BaSrNH (space group P21/m) / r2SCAN+rVV10 / E_f -0.76 eV atom⁻¹
KMnSb (space group P4/nmm) / r2SCAN+rVV10 / E_f -0.54 eV atom⁻¹
KPb2Cl5 (potassium lead chloride) (space group I4/mcm, No. 140) / r2SCAN+rVV10 / E_f -1.68 eV atom⁻¹
NaSbF6 (sodium hexafluoroantimonate(V)) (space group R-3, No. 148) / DFT-r2SCAN / E_f -2.73 eV atom⁻¹; vs measured: NaSbF6 (Fm-3m): formation enthalpy = -2060 kJ/mol (298 K)
AuC4N3 (space group P21/m) / r2SCAN+D4 / E_f 0.58 eV atom⁻¹
BaAl2Te4 (space group I422, No. 97) / DFT-r2SCAN / E_f -1.07 eV atom⁻¹
CaPb2Br6 (space group P-62m, No. 189) / DFT-r2SCAN / E_f -1.43 eV atom⁻¹
CaIr3B4 (space group P63/m) / r2SCAN+rVV10 / E_f -0.40 eV atom⁻¹
LiZnGa (space group Cmcm, No. 63) / DFT-r2SCAN / E_f -0.17 eV atom⁻¹
CsLuCl3 (space group P63/mmc, No. 194) / r2SCAN+rVV10 / E_f -2.27 eV atom⁻¹
Li2YP2 (space group I4/mmm, No. 139) / DFT-r2SCAN / E_f -0.98 eV atom⁻¹
AgMoO2(AsO4) (space group P212121, No. 19) / DFT-r2SCAN / E_f -1.47 eV atom⁻¹
Li2ZnH (space group R-3m, No. 166) / DFT-r2SCAN / E_f -0.24 eV atom⁻¹
ThCu2Si2 (space group I4/mmm) / r2SCAN+rVV10 / E_f -0.61 eV atom⁻¹
Ge3N4 (space group I-43d) / DFT-PBEsol / E_f -0.11 eV atom⁻¹; vs measured: Ge3N4 (phase not stated): formation enthalpy = -65.3 kJ/mol (298 K)
PbWO4 (PWO) (space group I41/amd, No. 141) / DFT-r2SCAN / E_f -2.03 eV atom⁻¹; vs measured: PbWO4 (I41/a): formation enthalpy = -1121 kJ/mol (298 K, Kubaschewski's thermochemical tables)
Na3BiTe4 (space group I-43m, No. 217) / r2SCAN+rVV10 / E_f -0.58 eV atom⁻¹
TcO3 (space group Pm-3m) / DFT-r2SCAN / E_f -1.45 eV atom⁻¹
Ca3Al2Ge4O14 (space group P321, No. 150) / DFT-r2SCAN / E_f -2.59 eV atom⁻¹
Ni3GaN (space group Pm-3m) / DFT-r2SCAN / E_f -0.17 eV atom⁻¹
chalcopyrite BeCN2 (space group I-42d, No. 122) / r2SCAN+rVV10 / E_f -0.54 eV atom⁻¹
BaAg2Bi2 (space group P4/nmm, No. 129) / r2SCAN+rVV10 / E_f -0.47 eV atom⁻¹
chalcopyrite zinc tin phosphide (space group I-42d, No. 122) / r2SCAN+rVV10 / E_f -0.27 eV atom⁻¹; vs measured: formation enthalpy = -86.6 kJ/mol
monoclinic Y2O3 (space group C2/m) / DFT-r2SCAN / E_f -3.84 eV atom⁻¹; vs measured: Y2O3 (cubic, Ia-3): formation enthalpy = -455.4 kcal/mol (298 K)